At the BLYP level, trigonal TlAgGeF6 [#149] (remark: without LO-TO splitting) shows a top optical phonon of 512 cm-1.
At the PET-MAD-S 1.6 (machine-learned potential) level, trigonal In4NAs2P [#156] (remark: without LO-TO splitting) shows a top optical phonon of 516 cm-1.
At the PET-OMat-S (machine-learned potential) level, rhombohedral ZnRh2Ba2 [#166] (-1.6% biaxial strain parallel to (0001)) (remark: without LO-TO splitting) shows a top optical phonon of 219 cm-1.
At the r²SCAN level, tetragonal In2S2Se [#109] (remark: without LO-TO splitting) shows a top optical phonon of 348 cm-1.
As measured, AlN (F-43m) has a highest zone-centre phonon of 646 cm⁻¹ (film, infrared spectroscopic ellipsometry). At the GGA-PBEsol level, rhombohedral AlN [#160] (uniaxially strained by -1.6% along [0001]) (remark: without LO-TO splitting) shows a top optical phonon of 858 cm-1.
At the SevenNet-0+D3(BJ) (machine-learned potential) level, CdZn3SiO6 [R3m] (remark: without LO-TO splitting) shows a top optical phonon of 722 cm-1.
At the PET-OMAD-S (machine-learned potential) level, CuCNTe [R3m] (remark: without LO-TO splitting) shows a top optical phonon of 2171 cm-1.
According to PET-OMat-S (machine-learned potential), B2 FeCo [#221] (-3% biaxial strain parallel to (111)) (remark: doubtful: this method may have relaxed the cell to another structure than the given one; without LO-TO splitting) has a top optical phonon of 276 cm-1.
According to SevenNet-0 (machine-learned potential), tetragonal MoCdSr2O6 [#87] (remark: without LO-TO splitting) has a top optical phonon of 752 cm-1.
At the GGA-PBEsol level, SrAg5 [P6/mmm] (-1.5% biaxial strain in the (11-20) plane) (remark: without LO-TO splitting) shows a top optical phonon of 202 cm-1.
When BaO2 (I4/mmm) is measured, the highest zone-centre phonon is 843 cm⁻¹ (powder, Raman). At the GGA-PBEsol level, orthorhombic BaO2 [#63] (remark: without LO-TO splitting) shows a top optical phonon of 892 cm-1.
According to HSE06, orthorhombic Mo6B3C [#38] (remark: without LO-TO splitting) has a top optical phonon of 604 cm-1.
According to HSE06, LaRhP [I41md] (remark: without LO-TO splitting) has a top optical phonon of 322 cm-1.
According to MACE-MPA-0 (machine-learned potential), tetragonal AlCuV [#129] (remark: without LO-TO splitting) has a top optical phonon of 323 cm-1.
At the HSE06 level, beta-GaCo ([001]–[110] shear strain: +6.75%) (remark: without LO-TO splitting) shows a top optical phonon of 287 cm-1.
According to GGA-PBEsol, rhombohedral Cu3Sr2Ge [#166] (constrained to the Sr2Pd3Ge lattice) (remark: without LO-TO splitting) has a top optical phonon of 152 cm-1.
According to GGA-PBEsol, orthorhombic PtPdNa4H4 [#65] (remark: without LO-TO splitting) has a top optical phonon of 2000 cm-1.
As measured, unstrained Bi2Se3 (R-3m) has a highest zone-centre phonon of 180 cm⁻¹ (bulk A1g(2) mode, cooled in He-flow cryostat, Raman scattering). According to PET-OMAD-S+D3(BJ) (machine-learned potential), rhombohedral Bi2Se3 [R-3m] (-4.5% uniaxial strain along [0001]) (remark: without LO-TO splitting) has a top optical phonon of 181 cm-1.
According to PET-OMat-S (machine-learned potential), LaPtAlSi2 [I4mm] (remark: without LO-TO splitting) has a top optical phonon of 347 cm-1.
According to MACE-MPA-0 (machine-learned potential), CdHgS2 [R3m] (remark: without LO-TO splitting) has a top optical phonon of 271 cm-1.
According to SevenNet-0 (machine-learned potential), cubic Co8N [#225] ([001]–[110] shear strain: +1.5%) (remark: without LO-TO splitting) has a top optical phonon of 472 cm-1.
According to Stillinger-Weber (force field), monoclinic ZnCd3Se3Te [#6] (-1.6% biaxial strain parallel to (010)) (remark: without LO-TO splitting) has a top optical phonon of 307 cm-1.
At the GGA-PBEsol level, tetragonal Hf2Si [#140] (-1.2% biaxial strain parallel to (001)) (remark: without LO-TO splitting) shows a top optical phonon of 359 cm-1.
According to LDA, AlB2-type NbB2 [#191] (remark: without LO-TO splitting) has a top optical phonon of 815 cm-1.